Calculated properties

formula  symmetry  case  theory  remark  result  experiment
B2PSb  I-42d  on the lattice of B2PAs  GGA-PBEsol  -  elastic stiffness coefficient c33 357.6 GPa; elastic stiffness coefficient c44 171.6 GPa; Voigt-Reuss-Hill Poisson ratio ν_VRH 0.246; polycrystalline longitudinal sound velocity 8.400 km s⁻¹; vt (polycrystal) 4.872 km s⁻¹; Debye temperature ΘD from the average sound velocity 693.0 K  -
Cd2 Mg1 Te6 Zn3  Pmm2, orthorhombic  -  r²SCAN  -  effective mass of electrons 0.12 m_0  -
In1 Mg1 Sb1 Sn1  P4mm, tetragonal  -  GGA-PBEsol  without LO-TO splitting  highest-frequency Γ mode without LO–TO splitting 205 cm^-1  -
Au4 Pb1  I4/m, tetragonal  -  PET-OMAD-S (machine-learned potential)  -  B0 109 GPa  -
Ge1 Pd8  I4/mmm, tetragonal  -  PET-MAD-S 1.6 (machine-learned potential)  -  elastic stiffness coefficient c44 55.91 GPa; Voigt-Reuss-Hill Poisson ratio ν_VRH 0.416; polycrystalline longitudinal sound velocity 4.182 km s⁻¹; vt (polycrystal) 1.584 km s⁻¹; Debye temperature ΘD from the average sound velocity 217.9 K  -
Se1 Sn3 Te2  I4/mmm, tetragonal  [001] axis strained uniaxially by +0.5%  WC  -  volume 30 Å3/atom  -
Al5 As2 In1 N1 P3  Pm, monoclinic  -  SCAN0  -  calculated Eg 1.5 eV  -
Mo1 Ni1 V2  P4/mmm, tetragonal  -  GGA-PBEsol  without LO-TO splitting  highest-frequency Γ mode without LO–TO splitting 297 cm^-1  -
ordered Al₀.₈₇₅In₀.₁₂₅N  P-3m1, trigonal  -  r²SCAN  -  median energy of optical transitions 9.438 eV  -
Al3BP4  R3m  -  rMGGAC  -  mh* (harmonic average over directions) 0.389 m_0  -
Au2 Ca1 In2 Sr1  P-3m1, trigonal  -  r²SCAN  -  electronic density of states near the Fermi level (within about 0.2 eV) 0.526 states/eV per atom  -
carbon tetrafluoride phase II  -  at 0.5 GPa  HSE06+D3  -  effective mass of electrons 0.66 m_0  -
D1a WNi₄  -  [110] axis strained uniaxially by -1.2%  GGA-PBEsol  -  volume 11 Å3/atom  unstrained WNi4 (I4/m): volume = 11.67 Å³/atom (diffraction)
delafossite AgScO₂  R-3m, rhombohedral  -  GGA-PBEsol  -  volume 14 Å3/atom  -
Ag4 Sr1  I4/mmm, tetragonal  biaxially strained by +1.6% in the (100) plane  TPSS  -  electronic density of states near the Fermi level (within about 0.2 eV) 0.374 states/eV per atom  -
ordered NbAs₀.₅P₀.₅  Cm, monoclinic  [001] axis strained uniaxially by +1.5%  SevenNet-0 (machine-learned potential)  -  volume 17 Å3/atom  -
As1 Bi1 Hf2  R-3m, rhombohedral  -  PET-MAD-S 1.6 (machine-learned potential)  without LO-TO splitting  highest-frequency Γ mode without LO–TO splitting 257 cm^-1  -
Ge1 Mg2 Te4  I-42m, tetragonal  -  r²SCAN  -  volume 35 Å3/atom  -
Co3 Ir3 Nb2  P-6m2, hexagonal  -  GGA-PBEsol  -  calculated Eg 0.0 eV  -
Co3 Cr1 S4  P-43m, cubic  biaxially strained by +1% in the (001) plane  GGA-PBEsol  -  volume 16 Å3/atom  -
gallium dibromide  Cm, monoclinic  -  r²SCAN  -  effective mass of electrons 0.75 m_0  -
B6 Ir21 Sn2  Fm-3m, cubic  -  GGA-PBEsol  -  electronic density of states near the Fermi level (within about 0.4 eV) 0.659 states/eV per atom  -
Li1 Ru1 Si1 V1  F-43m, cubic  -  GGA-PBEsol  -  Voigt–Reuss–Hill shear modulus 100.9 GPa; Hill Young's modulus EH 257.9 GPa; elastic stiffness coefficient c11 273.8 GPa; elastic stiffness coefficient c12 152.9 GPa; elastic stiffness coefficient c44 142.4 GPa; Voigt-Reuss-Hill Poisson ratio ν_VRH 0.278  -
Al4 As3 Ga4 P5  P3m1, trigonal  -  PBE0-1/3  -  calculated Eg 2.9 eV  -
cubic Ti₃Sb  -  biaxially strained by -0.8% in the (001) plane  r²SCAN  -  volume 17 Å3/atom  unstrained Ti3Sb (Pm-3n): volume = 17.76 Å³/atom (diffraction)
Ta2ZnC  R-3m  -  r2SCAN+SOC  -  calculated Eg 0.0 eV  -
Ag1 Mo4  I4/m, tetragonal  -  r2SCAN+SOC  -  volume 16 Å3/atom  -
C₄H₅BrClN₃  P-1, triclinic  biaxially strained by +1.5% in the (001) plane  HISS  -  calculated minimum direct energy gap 4.007 eV; mh* (harmonic average over directions) 1.941 m_0  -
Hf1 Si1 Zr1  I4/mmm, tetragonal  -  PET-OMat-S (machine-learned potential)  -  Voigt–Reuss–Hill shear modulus 54.81 GPa; Hill Young's modulus EH 142.6 GPa; elastic stiffness coefficient c11 161.3 GPa; elastic stiffness coefficient c12 109.1 GPa; elastic stiffness coefficient c13 78.39 GPa; elastic stiffness coefficient c33 222.8 GPa  -
Al1 Ni1 Ti1  P6₃/mmc, hexagonal  -  GGA-PBEsol  -  D_calc 5.491 g cm⁻³; ⟨dNN⟩ 2.497 Å; cell length a 4.246 Å; c lattice constant 5.173 Å; mean Ni-site bond distance (CN = 11) 2.651 Å  -
Al16 Cu1 Rh1 Ru6  C2/m, monoclinic  +3% equibiaxial strain in (001), other strain components zero  GGA-PBEsol  -  calculated Eg 0.0 eV  -
Sc2Cu2Ga  P4/mbm  +2.4% uniaxial strain along [110]  LDA  doubtful  electronic density of states near the Fermi level (within about 0.2 eV) 0.738 states/eV per atom  -